CaY2O4 (Cmcm); HSE06; theoretical minimum direct band gap 4.85 eV
BiSb3Te6 (R3m); HSE06; theoretical minimum direct band gap 0.54 eV [experiment: BiSb3Te6 (alloy, R-3m): band gap 0.17 eV (FTIR absorption edge)]
Ca2SBr2 (P63/mmc); HSE06; theoretical minimum direct band gap 5.23 eV
CsAgI2 (I-42d); HSE06; theoretical minimum direct band gap 2.81 eV
RbBaLaWO6 (R3); HSE06; theoretical minimum direct band gap 4.04 eV
Ni3Fe3O8 (Imm2); r2SCAN; theoretical minimum direct band gap 0.40 eV
K2NiAs2 (Cmcm); PBE0; theoretical minimum direct band gap 2.14 eV; mass density 3.56 g/cc
NaCoMoO4(OH) (Cc); r²SCAN+U; theoretical minimum direct band gap 2.83 eV
RbPaSe3 (P63/mmc); HSE06; theoretical minimum direct band gap 1.28 eV
CoAuSe2Br4 (Fdd2); HSE06; theoretical minimum direct band gap 1.38 eV
Na5MgGeSb (P-6m2); HSE06; theoretical minimum direct band gap 0.19 eV
I4O10 (P-1); r²SCAN+rVV10; theoretical minimum direct band gap 2.96 eV